DFT results

DFT (PBEsol) predicts that the point defect Va(V) (q = 0) in hexagonal AlNV2 in #194 (supercell of 32 atoms) has a N(E) within ~0.4 eV of EF of 0.623 states/eV per atom.
DFT (PBEsol) gives orthorhombic O4TiV in #19 a N(E) within ~0.4 eV of EF of 0.318 states/eV per atom, a near-EF spin polarization of 79.95 %, a highest spin moment of any atom of 0.803 Bohr magnetons and an excess enthalpy over a mechanical mixture of Pbca TiO2 and Pbca VO2 of 14.31 meV per atom.
HISS predicts that cubic GaIrV6 in #200 has a N(E) within ~0.4 eV of EF of 0.597 states/eV per atom.
DFT (PBEsol) gives the point defect Hg(Ga) in CCr2Ga MAX phase (1 of 8 replaced) a N(E) within ~0.4 eV of EF of 0.889 states/eV per atom, a near-EF spin polarization of 0.56 %, a net spin magnetic moment per cell of 0.203 Bohr magnetons and a highest spin moment of any atom of 0.341 Bohr magnetons.
DFT (PBEsol) predicts that the point defect Ta(Nb) in orthorhombic Hf2N4NbZr in #25 (1 of 4 replaced) has a N(E) within ~0.4 eV of EF of 0.329 states/eV per atom.
DFT (PBEsol) predicts that the point defect S(N) in tetragonal N2TeU2 in #139 (1 of 10 replaced) has a N(E) within ~0.4 eV of EF of 1.688 states/eV per atom, a near-EF spin polarization of 89.34 %, a net spin magnetic moment per cell of 20.98 Bohr magnetons and a highest spin moment of any atom of 1.540 Bohr magnetons.
DFT (PBEsol) gives the point defect Al(Ge) (site 4 of 8) in rhombohedral Ge8SiSn in #160 (1 of 24 replaced) (remark: doubtful: it relaxed to a cell whose proportions differ from the given one's by over 8%) a N(E) within ~0.4 eV of EF of 0.118 states/eV per atom.
DFT (PBEsol) predicts that CeTe2 in P4/nmm has a N(E) within ~0.4 eV of EF of 2.785 states/eV per atom, a near-EF spin polarization of 75.54 % and a highest spin moment of any atom of 0.859 Bohr magnetons. As measured, it has an ordered moment of 0.98 μB (for Ce, neutron powder diffraction).
BLYP gives FeCoB2 in Amm2 (under +2% of biaxial strain in the (100) plane (on the ordered crystal's own axes)) a N(E) within ~0.4 eV of EF of 0.717 states/eV per atom, a near-EF spin polarization of -19.45 % and a highest spin moment of any atom of 0.998 Bohr magnetons.
HSEsol gives Cu substituting for Mn (15-fold site) in Mn5Si3 in P63/mcm (1 in 20) a N(E) within ~0.4 eV of EF of 0.319 states/eV per atom, a near-EF spin polarization of -30.66 % and a highest spin moment of any atom of 3.672 Bohr magnetons.
rVV10 predicts that the point defect As(S) (site 5 of 8) in triclinic MoS8V3 in #1 (1 of 16 replaced) has a N(E) within ~0.4 eV of EF of 0.570 states/eV per atom, a near-EF spin polarization of 0.91 %, a net spin magnetic moment per cell of 3.628 Bohr magnetons and a highest spin moment of any atom of 0.855 Bohr magnetons.
r²SCAN+SOC gives the point defect Va(Hf) (q = 0) in trigonal B4HfIr3 in #147 (supercell of 48 atoms) a N(E) within ~0.4 eV of EF of 0.179 states/eV per atom.
r²SCAN+D3(BJ)-ATM gives a neutral S vacancy (site 5 of 7) in TaSn3S7Se in P3m1 (36-atom cell) a N(E) within ~0.4 eV of EF of 0.152 states/eV per atom.
HSE06 hybrid DFT predicts that inverse Heusler CoFe2Si in #216 (remark: doubtful: the cells may be in different spin or electronic states, so their differences needn't come from the stated change) has a N(E) within ~0.4 eV of EF of 0.516 states/eV per atom and a near-EF spin polarization of -47.05 %.
HSEsol+SOC gives the point defect Va(Zn) (q = 0) in tetragonal Ga4IrZn in #140 (supercell of 24 atoms) a N(E) within ~0.4 eV of EF of 0.331 states/eV per atom.
OFR2 gives a neutral Ga interstitial in Y2Pt3PdGa2 in P3m1 (32-atom cell) a N(E) within ~0.4 eV of EF of 0.452 states/eV per atom.